Calculated properties

La₂Cl₃I₃ (space group No. 38), +1.5% uniaxial strain along [100] / PBE+D3(BJ) / calculated energy gap: 1.91 eV
MgCl₂ (space group No. 194) / HSE06@PBE / calculated energy gap: 4.97 eV; vs experiment: MgCl2 (R-3m): band gap 9.2 eV
Sb₂SeTe₂, isolated sheet, +2.25% biaxial strain in its plane / HSE06@PBE / calculated energy gap: 1.06 eV
Ca₂HfSnO₆ (space group No. 123), on the lattice of Sr2HfSnO6 / HSE06@PBE / calculated energy gap: 4.27 eV
CuGaAsCl (space group No. 24) / DFT-HSE06 (remark: doubtful: the step to a band edge, which was taken from another method's bands, may not hold here) / calculated energy gap: 1.22 eV
Ga5AlP3As3 (space group Pm) / PBE0@PBE / calculated energy gap: 2.43 eV
SrSiP (space group No. 146), on the lattice of SrSiAs / AM05 / calculated energy gap: 0.00 eV
B27 TiSi, at 5 GPa / DFT (LDA) / calculated energy gap: 0.00 eV; vs experiment: TiSi (Pnma) at ambient pressure: band gap 0 eV (metallic, no gap)
NbSn2Te6 (space group C2/m), on the lattice of NbPt2Te6 / DFT-PBEsol / calculated energy gap: 0.00 eV
příbramite (CuSbSe₂) / RPBE+D3 / calculated energy gap: 0.41 eV; vs experiment: band gap 1.09 eV (approximate value)
LaYAl₂O₆ (space group No. 155), +0.75% biaxial strain in the (10-10) plane / PBE0@PBE (remark: doubtful: the cells may differ in a second way, such as a distortion that only some of them made, so their differences needn't come from the stated change) / calculated energy gap: 6.90 eV
La₂Si₂O₇ (space group No. 11), +1.5% biaxial strain in the (001) plane / DFT-PBEsol / calculated energy gap: 4.89 eV
GaAl2P3 (space group Cmc21), Cmc21 order with 56% unlike pairs / HSE06@PBE / calculated energy gap: 2.49 eV
Ga₃AlN₄ (space group No. 8), Cm order with 33% unlike pairs / revPBE / calculated energy gap: 2.22 eV; vs experiment: Al0.25Ga0.75N (alloy, amorphous): optical gap 4.1 eV (film, from transmission cutoff near 300 nm, UV-visible transmission)
cubic perovskite CaSnO3 (space group Pm-3m) / HSE06@PBE / calculated energy gap: 3.53 eV; vs experiment: CaSnO3 (perovskite, Pnma): optical gap 4.44 eV
Al2SiO5 (space group Cmcm) / HSE06@PBE / calculated energy gap: 7.66 eV; vs experiment: Al2SiO5 (Pnma): band gap 9.1 eV (single crystal, XPS valence edge plus core-level electron energy loss onset)
Zr2WSiO8 (space group R3m), +1.5% uniaxial strain along [0001] / DFT-PBEsol / calculated energy gap: 0.00 eV
MoNbTi₂O₈ (space group No. 12), -3% biaxial strain in the (010) plane, other dimensions held / DFT-PBEsol / calculated energy gap: 0.00 eV
RbO₃Cl (space group No. 160) / GW (G0W0 from PBE) / calculated energy gap: 8.47 eV
Sr₂PbO₄ (space group No. 139), at 4 GPa / HSE06@PBE / calculated energy gap: 2.68 eV; vs experiment: Sr2PbO4 (Pbam): optical gap 1.75 eV (roughly, at room temperature, by diffuse reflectance, on a powder)
ZnCdSn₂O₆ (space group No. 146) / GW (G0W0 from PBE) / calculated energy gap: 2.21 eV
TiMoSi₄ (space group No. 22), +1% uniaxial strain along [100] / DFT (LDA) / calculated energy gap: 0.00 eV
LuAlSn (space group Imma) / DFT-PBE / calculated energy gap: 0.00 eV
face-centered cubic Ag, at 6 GPa / WC / calculated energy gap: 0.00 eV; vs experiment: Ag (Fm-3m) at ambient pressure: band gap 0 eV (a metal, no gap)
HfZrTi₂N₂ (space group No. 4), -3.6% biaxial strain in the (010) plane / DFT-r2SCAN / calculated energy gap: 0.00 eV
HfTiS₄ (space group No. 164) / DFT-HSE06 / calculated energy gap: 1.08 eV
WMoSe2Te2 (space group P-6m2), +0.5% biaxial strain in the (0001) plane / DFT (LDA) / calculated energy gap: 0.34 eV
YAgTi₂O₆ (space group No. 121) / DFT (LDA) / calculated energy gap: 1.30 eV
Cd₃SSeTe (space group No. 156) / r²SCAN0 / calculated energy gap: 1.72 eV
Au (space group I4/mmm) / DFT (LDA) / calculated energy gap: 0.00 eV; vs experiment: Au (Fm-3m): band gap 0 eV (a metal, no gap)
cubic perovskite CsPbI₃ / PBE0 / calculated energy gap: 2.41 eV
CaTiO₃ (space group No. 99) / GW (G0W0 from LDA) / calculated energy gap: 4.28 eV; vs experiment: CaTiO3 (Pnma): band gap 3.5 eV (approximate value)